Computed values

compound  symmetry  case  functional  volume [Å³ per atom]  measured
MgSnO3  Pnma  -  PBE  11  -
In8PAs7  I-42m  at 0.5 GPa  PBEsol  28  -
TaNb3Se8  P2/m  +1.5% biaxial strain in the (100) plane  r2SCAN  23  -
GaAlO3  Cm  -  PET-OMAD-S+D3(BJ) (machine-learned potential)  10  -
Hf2RuVO8  Cmm2  -  MACE-MPA-0 (machine-learned potential)  12  -
CaPb3  Pm-3m  -  r2SCAN  30  volume 29.25 Å³/atom (diffraction)
Ge11C  Cm  -  GFN1-xTB (tight binding)  22  -
B6P  R-3m  -  CHGNet 0.3.0 (machine-learned potential)  9  -
Co3SeSn2S  R3m  -  PBEsol  15  -
Sn4S7Se  P3m1  -1.2% biaxial strain in the (0001) plane  PBE+D3(BJ)  23  -
HfTaMoC3  C2/c  -  PBE  11  -
Al4SeS3  P-3m1  P-3m1 order with 0% unlike pairs  PBE+D3(BJ)  22  -
MgCdSe2  I-42d  -  PBEsol  27  -
W2MoGe2Si4  Cm  -1.5% uniaxial strain along [010]  PBEsol  14  -
MgPbO3  R3c  at 5 GPa  PBEsol  12  -
Pb3HfZr2Se9  P3m1  -  PBEsol  29  -